CdI2-type MnI2: theory against experiment

Curie-Weiss temperature. Calculations give 7.6 K with r2SCAN+U+rVV10. Measurements give -4 K (polycrystal, magnetic susceptibility).

Density. Calculations give 5.22 g/cm³ with optB86b-vdW, 4.81 g/cm³ with r²SCAN, 4.74 g/cm³ with r2SCAN+U, 5.12 g/cm³ with r2SCAN+rVV10, 5.04 g/cm³ with r2SCAN+U+rVV10, 5.37 g/cm³ with HSE06+D3 and 4.49 g/cm³ with HSE06. Measurements give 5.01 g/cm³, 5 g/cm³ (given as specific gravity) and 5.04 g/cm³ (CdI2 type, from neutron lattice constants).

Cohesive energy. Calculations give 2.74 eV/atom with r²SCAN and 2.94 eV/atom with r2SCAN+rVV10. Measurements give 2.64 eV per atom (heats of formation) and 175 kcal/mol, or 2.53 eV per atom (CdI2 type).

Lattice constant c. Calculations give 6.765 Å with optB86b-vdW, 6.875 Å with PBEsol, 7.632 Å with HSE06, 6.746 Å with vdW-DF-cx, 6.827 Å with r2SCAN+rVV10, 6.549 Å with LDA, 7.743 Å with PBE, 7.624 Å with PBE0, 7.133 Å with r²SCAN, 6.712 Å with vdW-DF3-opt2, 7 Å with LAK, 7.212 Å with MS2, 6.794 Å with optB88-vdW and 7.274 Å with BEEF-vdW. Measurements give 6.82 Å, 6.829 Å (CdI2 type, 298 K) and 6.84 Å (CdI2 type).

Lattice constant a. Calculations give 4.144 Å with r2SCAN+U+rVV10, 4.116 Å with r2SCAN+rVV10, 4.17 Å with HSE06, 4.051 Å with PBEsol, 4.152 Å with PBE, 4.129 Å with optB88-vdW, 4.155 Å with r²SCAN, 4.073 Å with vdW-DF-cx, 4.13 Å with r2SCAN+D4, 4.105 Å with HSEsol, 4.23 Å with LAK, 3.987 Å with LDA, 4.142 Å with SCAN and 4.168 Å with PBE0. In the lab it is 4.16 Å and 4.146 Å (hexagonal).

Formation energy. Calculations give -1.082 eV/atom with r2SCAN0, -0.935 eV/atom with HSEsol, -0.831 eV/atom with r²SCAN, -0.948 eV/atom with HSE06, -0.931 eV/atom with HSE06, corrected for spin-orbit coupling, -0.572 eV/atom with BEEF-vdW, -0.414 eV/atom with rev-vdW-DF2, -0.962 eV/atom with PBE0, -0.438 eV/atom with PBE, -0.586 eV/atom with MS2, -0.327 eV/atom with PBEsol, -0.521 eV/atom with RPBE, -0.165 eV/atom with LDA and -0.812 eV/atom with r2SCAN, corrected for spin-orbit coupling. Measurements give -59.3 kcal/mol, or -0.857 eV/atom (formation enthalpy, 298 K), -58 kcal/mol, or -0.838 eV/atom (formation enthalpy, 298 K) and -242.7 kJ/mol, or -0.8385 eV/atom (formation enthalpy, 298 K).